DFT results

Crystal & Symmetry & System & Theory & Volume [Å³/atom] & lab value \\
\hline
AlScO$_{3}$ & R3 & biaxially strained by -1% in the (0001) plane & rigid-ion Morse (force field) & 10.0 & unstrained AlScO3 (Pnma): volume 9.30 Å³/atom (293 K, diffraction) \\
MoNbTi$_{2}$C$_{4}$ & R3m & - & optB88-vdW & 10.5 & - \\